Computed values

VRb2Br4I2 in No. 12; HSE06 (remark: doubtful: the cell isn't fully relaxed); magnetic moment per atom: 0.11 μ_B/atom
FePd in I41/amd; GGA-PBEsol; magnetic moment per atom: 1.63 μ_B/atom; vs measured: FePd (alloy, Fm-3m): saturation moment per atom 1.685 μB (magnetic induction)
D022 VPt3 in I4/mmm, +0.75% uniaxial strain along [110]; GGA-PBEsol; magnetic moment per atom: 0.11 μ_B/atom; vs measured: unstrained VPt3 (I4/mmm): saturation moment per atom 0.025 μB (4.2 K, high-field magnetization to 150 kOe)
Al4Fe5Si in No. 123, +3% equibiaxial strain in (110); optB86b-vdW; magnetic moment per atom: 0.25 μ_B/atom
YNi3Mn2 in P6/mmm; PBEsol+SOC; magnetic moment per atom: 1.34 μ_B/atom
RhCdF6 in No. 148; SCAN+rVV10; magnetic moment per atom: 0.12 μ_B/atom
SrRuO3 in I4/mcm; r2SCAN+SOC; magnetic moment per atom: 0.40 μ_B/atom; vs measured: SrRuO3 (orthorhombic perovskite, Pnma): saturation moment per atom 0.32 μB (single crystal, magnetization)
BaSrLaRuO6 in R3, +3% uniaxial strain along [11-20], other dimensions held; GGA-PBEsol (remark: not the ground state); magnetic moment per atom: 0.30 μ_B/atom
NiCu2Mo in No. 123, in the unit cell of MoRu2Ni; HSE06; magnetic moment per atom: 0.97 μ_B/atom
AgMn2InTe4 in I-42m, +0.75% biaxial strain in the (001) plane; PBEsol+U; magnetic moment per atom: 0.00 μ_B/atom
gamma′-Co3Ti, +2.4% biaxial strain parallel to (110), zero out-of-plane strain; MS-B86bl (remark: doubtful); magnetic moment per atom: 0.71 μ_B/atom
Ga4Mn in No. 229, at 8 GPa; LDA+SOC; magnetic moment per atom: 0.00 μ_B/atom